Simulation summary

formula, symmetry, system, theory, remark, result, measured
CoNiSi2Bi2, "R3m, rhombohedral", -, DFT (LDA), -, formation energy from the elements 0.2 eV per atom, -
Al6AsP2Sb3, Cm, -, DFT (PBE), -, mean atomic volume 26 Å³/atom, -
AlBN2, "P3m1, trigonal", -1.2% biaxial strain in the (0001) plane, MACE-MPA-0 (machine-learned potential), -, mean atomic volume 8 Å³/atom, -
nickel lead sulfide Ni3Pb2S2, "R-3m, rhombohedral", +1% biaxial strain in the (0001) plane, vdW-DF2, -, "strain-induced change in total energy 0.676 meV per atom; average in-plane normal stress (+ tensile, − compressive) 0.581 GPa", -
Tm-Fe-In compound TmFe2In, "Fm-3m, cubic", -, DFT (r2SCAN), -, calculated bandgap 0.0 eV, -
Co-Ni-Cu-Al compound Co2NiCu2Al5, "P4mm, tetragonal", "+1.5% biaxial strain in the (001) plane, other dimensions held", DFT (PBEsol), -, magnetic moment per atom 0.1 μ_B/atom, -
Ge2N2O, "Cmc21, orthorhombic", -, r2SCANh, -, calculated bandgap 4.2 eV, -
magnesium zinc cadmium sulfide Mg3Zn2Cd3S8, "Pm, monoclinic", -, DFT (LDA), -, effective mass of electrons 0.18 m_e, -
ordered Zr0.4Ti0.6N, "R-3m, rhombohedral", -0.5% biaxial strain in the (0001) plane, PET-MAD-S 1.6 (machine-learned potential), -, mean atomic volume 11 Å³/atom, -
MgGa3, Pm-3m, -, DFT (PBEsol), -, density ρ 5.400 g/cc; average nearest-neighbor distance 2.939 Å; unit-cell edge length a 4.156 Å; average Mg-site bond length (12 nearest neighbors) 2.939 Å, -
Ta-Nb-Ru compound TaNb2Ru3, "P4/mmm, tetragonal", -, SevenNet-0 (machine-learned potential), -, formation energy from the elements -0.3 eV per atom, -
ordered NbAs0.5P0.5, "P-6m2, hexagonal", -, DFT (PBE), doubtful: it includes the strain energy of another functional's geometry, formation energy from the elements -0.9 eV per atom, -
Bi2AsSb3Se4Te5, -, two-dimensional crystal, r2SCAN+D4, -, calculated bandgap 0.8 eV, -
Ni-Mn compound NiMn, "R-3m, rhombohedral", +3% biaxial strain in the (0001) plane, DFT (r2SCAN), -, electronic DOS in a window of about ±0.2 eV centered on the Fermi energy 1.599 states/eV per atom; mean Fermi velocity ⟨v_F⟩ 2.836 10⁵ m/s, -
ordered CdS0.5Se0.5, "P4/mmm, tetragonal", started as Pmm2, DFT (PBEsol), -, density ρ 6.607 g/cc; average nearest-neighbor distance 2.763 Å; unit-cell edge length a 3.907 Å; c 5.529 Å; minimum distance from Cd to any other atom 2.763 Å, -
GaInSeTe, "P-3m1, trigonal", +2% biaxial strain in the (0001) plane, optB88-vdW, -, mean atomic volume 32 Å³/atom, -
Na, Im-3m, -, DFT (PBEsol), -, stiffness matrix element C44 6.22 GPa; ν_H 0.343, "C44 4.3 GPa (bcc, single crystal), Poisson's ratio 0.34 (bcc, 298 K)"
manganese selenide MnSe, "R-3m, rhombohedral", "+1.5% biaxial strain in the (0001) plane, other dimensions held", DFT (PBEsol), -, largest atomic spin magnetic moment 4.124 μ_B, -
C, "R-3m, rhombohedral", started as R-3m (form 1), optB86b-vdW, -, ΔE relative to P63/mmc 5.65 meV per atom, -
ordered In0.5Ga0.5Se, "R3m, rhombohedral", at 2 GPa, DFT (LDA), without LO-TO splitting, highest optical phonon frequency at Γ 281 cm-1, -
lead zirconium titanium oxide Pb2ZrTiO6, "Pmm2, orthorhombic", +1% biaxial strain in the (100) plane, hybrid DFT (HSE06), -, calculated bandgap 3.4 eV, -
gray selenium (Se), -, -, r2SCAN+D3(BJ), without LO-TO splitting, highest optical phonon frequency at Γ 232 cm-1, "highest zone-centre phonon 233 cm⁻¹ (trigonal, vibrational spectroscopy)"
MoFeGa, I4mm, -, PET-OMat-S (machine-learned potential), -, formation energy from the elements -0.1 eV per atom, -
titanium oxide TiO2, "P42/nmc, tetragonal", -, DFT (LDA), without LO-TO splitting, highest optical phonon frequency at Γ 701 cm-1, "TiO2 (rutile, P42/mnm): highest zone-centre phonon 826 cm⁻¹ (Raman)"